DFT results

| Formula | Space group | System | measured | Theory | Remark | Calculated minimum direct energy gap [eV] |
|---|---|---|---|---|---|---|
| rhombohedral ordered ScGa0.5Al0.5O3 | R3, rhombohedral | - | - | GW (G0W0@PBE) | - | 6.378 |
| cubic potassium hexabromoselenate | Fm-3m, cubic | +0.75% biaxial strain in the (001) plane | - | PBEsol | - | 1.896 |
| MgI2O6 | P3 | - | - | HSE06@PBE | - | 4.831 |
| orthorhombic cadmium selenite | Pnma, orthorhombic | +3.38% shear strain between [010] and [100] | - | HSE06@PBE | - | 4.727 |
| cubic silicon dioxide | Fd-3m, cubic | - | SiO2 (P42/mnm): optical gap 8.75 eV (single crystal, 290 K, optical absorption threshold) | HSE06 | - | 7.120 |
| tetragonal ordered InAs0.8Sb0.2 | I-4m2, tetragonal | - | - | HSE06 | - | 0.313 |
| ZrTiSn2S8 | - | sheet, +0.75% biaxial strain in its plane | - | PBE | - | 0.980 |
| CuAu-ordered Ga0.5Al0.5N | P-4m2, tetragonal | - | - | RPBE | - | 3.027 |
| CdI2-type tin(IV) selenide | - | - | smallest direct gap 1.62 eV (CdI2 type, single crystal, 300 K, forbidden direct transitions, optical absorption edge) | LDA (VWN) | - | 0.641 |
| BiAsSe2Te | - | sheet | - | PBE | - | 0.843 |
| orthorhombic Ga2AlAs3 | Imm2, orthorhombic | - | - | LDA | - | 0.727 |
| tetragonal MgSnS2 | P4mm, tetragonal | at 1 GPa | - | SCAN | - | 1.401 |
| cubic ordered Cd0.75Zn0.25S | P-43m, cubic | -0.5% biaxial strain in the (001) plane | - | HSE06@PBE | - | 2.316 |
| monoclinic MgSnC2N4 | C2/m, monoclinic | - | - | HSE06@PBE | - | 1.708 |
| Mg2CdZn3O6 | Cm | -1.5% uniaxial strain along [001] | - | r2SCAN+D3(BJ) | - | 1.640 |
| orthorhombic ordered Sc0.8In0.2N | Immm, orthorhombic | -1.6% biaxial strain in the (010) plane | - | PBE | - | 0.912 |
| AlB3N4 | P-43m | - | - | PBEsol | - | 3.474 |
| tetragonal PZO | P4mm, tetragonal | +1.2% biaxial strain in the (100) plane | - | rVV10 | - | 2.580 |
| zinc-blende InP | F-43m | -1.5% uniaxial strain along [110] | unstrained InP (F-43m): band gap 1.3 eV (300 K) | GW (G0W0@LDA) | - | 1.193 |
| ScB2N3 | P63/mcm | - | - | rev-vdW-DF2 | - | 1.119 |
| β-germanium(IV) nitride | - | started as P63 | - | PBE0@PBE | - | 4.051 |
| Ga3AlO6 | Cm | +1% biaxial strain in the (100) plane, other dimensions held | Al0.5Ga1.5O3 (alloy, monoclinic beta, C2/m): band gap 5.15 eV (film, XPS energy loss onset) | PBE0@PBE | - | 4.771 |
| CuAu-ordered Ga0.5Al0.5As | - | -0.5% biaxial strain in the (001) plane | - | HSE06@PBE | - | 1.608 |
| trigonal ordered Mg0.25Zn0.75S0.5Se0.5 | P3m1, trigonal | -2.25% uniaxial strain along [0001], other dimensions held | - | HSE06 | - | 2.709 |
| elpasolite (dipotassium sodium hexafluoroaluminate) | - | +0.75% biaxial strain in the (111) plane | - | HSE06@PBE | - | 9.009 |
| trigonal Sr3Hf2SnO9 | P-3m1, trigonal | - | - | PBE0@PBE | - | 7.069 |
| hexagonal TiMoS4 | P-6m2, hexagonal | -3% biaxial strain in the (0001) plane | - | GFN1-xTB (tight binding) | doubtful: it relaxed to a cell whose proportions differ from the given one's by over 8% | 0.488 |
| tetragonal Ba2F2ClI | P4mm, tetragonal | -0.5% uniaxial strain along [110] | - | HSE06@PBE | - | 5.463 |
| trigonal lutetium trifluoride | P-3c1, trigonal | - | - | HSE06@PBE | - | 10.82 |
| Li2TiWO6 | R3 | - | - | HSEsol | - | 5.003 |
| brownmillerite-type Sr2In2O5 | - | +1.6% uniaxial strain along [100], other dimensions held | - | HSE06@PBE | - | 2.222 |
| monoclinic ordered Sn0.4Si0.6C | Cm, monoclinic | -1.2% uniaxial strain along [010] | - | PBE | - | 1.594 |